Computed values

## orthorhombic ordered Si0.5Ge0.5 (space group Imm2)
GFN1-xTB (tight binding) results
mean atomic volume: 23.1 Å^3/atom

## orthorhombic HfSiO4 (space group Cmmm)
SevenNet-l3i5 (machine-learned potential) results
lowest ω_opt(Γ) (< 0 if imaginary): 162.0 1/cm

## trigonal ordered Mg0.25Cd0.5Zn0.25S (space group P3m1), 30% unlike-species pairs, P3m1 ordering
WC results
remark: doubtful: it includes the strain energy of another functional's geometry
formation energy: -0.88 eV/atom

## orthorhombic Pt3NiCu8 (space group Pmmm), +1.5% uniaxial deformation along [100]
LDA results
density of electronic states g(E) within roughly 0.4 eV on either side of the Fermi level: 0.606 states/eV per atom

## BaCa2PbSe (space group P4/mmm)
WC results
lowest ω_opt(Γ) (< 0 if imaginary): -69.85 1/cm

## monoclinic Na2CO3, +2% uniaxial deformation along [001]
PBEsol results
calculated energy band gap: 3.87 eV

## cubic ordered Sr0.25Ca0.75F2 (space group Pm-3m)
PBEsol results
mean atomic volume: 14.0 Å^3/atom

## CaAl2Si2-type BaCd2As2 (space group P-3m1)
PET-OMat-S (machine-learned potential) results
bulk elastic modulus: 43 GPa

## orthorhombic RuPtCuAl3 (space group Pmmm)
PET-OMAD-S (machine-learned potential) results
formation energy: -0.34 eV/atom

## tetragonal Ba2TiRuO6 (space group P4/mmm)
MACE-MPA-0 (machine-learned potential) results
Voigt–Reuss–Hill shear modulus: 76.77 GPa
VRH Young's modulus: 198.9 GPa
C11: 265.9 GPa
C12: 97.73 GPa
C13: 120.6 GPa
C33: 247.3 GPa

## CaZrSb2Si2 (space group Imm2)
PBE results
density of electronic states g(E) within roughly 0.2 eV on either side of the Fermi level: 0.585 states/eV per atom

## tetragonal SnCO4 (space group I-4), +2.4% biaxial (001) strain at constant perpendicular cell length
PBE0@PBE results
calculated energy band gap: 5.07 eV

## trigonal ordered CuAl0.5Ga0.5O2 (space group P312)
vdW-DF-C09 results
remark: doubtful
hole eff. mass (directional harmonic avg.): 4.088 mₑ

## cubic Nb3Co20C6 (space group Fm-3m)
PBE results
net spin moment: 0.43 μ_B/atom

## W2Mo2Se3Te5 (space group Pm)
rev-vdW-DF2 results
density of electronic states g(E) within roughly 0.4 eV on either side of the Fermi level: 0.304 states/eV per atom

## rhombohedral ordered Ga0.5Al1.5O3 (space group R-3), keeping the InAl3O6 lattice
PBE+D3(BJ) results
calculated energy band gap: 3.77 eV
experiment: Ga0.5Al1.5O3 (alloy, R-3c): band gap = 7.88 eV (film, XPS energy-loss onset)

## trigonal CuGaSSe (space group P-3m1)
PBE+D3(BJ) results
density of electronic states g(E) within roughly 0.2 eV on either side of the Fermi level: 0.439 states/eV per atom

## orthorhombic CdSb (space group Pbca)
PBEsol results
a: 6.444 Å
lattice parameter b: 8.255 Å
c lattice constant: 8.550 Å
D_calc: 6.840 g/cc
mean nearest-neighbor separation: 2.801 Å
experiment: a = 6.471, b = 8.253, c = 8.526 Å (diffraction, on the paper's own axes), density = 6.92 g/cm³ (orthorhombic)

## ErZrC4 (space group Pmmm)
r2SCAN results
density of electronic states g(E) within roughly 0.2 eV on either side of the Fermi level: 0.445 states/eV per atom
DOS spin polarization near EF: -55.52 %
highest spin magnetic moment among all atomic sites: 2.709 Bohr magnetons

## rhombohedral ordered ScIn0.5Al0.5O3 (space group R3), external pressure of 4 GPa
HSE03 results
calculated energy band gap: 5.45 eV

## tetragonal Ge2C (space group I4/mmm)
optB88-vdW results
mean atomic volume: 16.4 Å^3/atom

## CsCl-type CoTi
revPBE results
net spin moment: 0.44 μ_B/atom

## monoclinic Mo3FeN4 (space group P2/m)
RPBE results
density of electronic states g(E) within roughly 0.2 eV on either side of the Fermi level: 0.583 states/eV per atom
DOS spin polarization near EF: -1.73 %
highest spin magnetic moment among all atomic sites: 2.804 Bohr magnetons

## monoclinic RuPd2NiSi4 (space group Pm), -2.4% uniaxial deformation along [100]
LDA (VWN) results
density of electronic states g(E) within roughly 0.2 eV on either side of the Fermi level: 0.313 states/eV per atom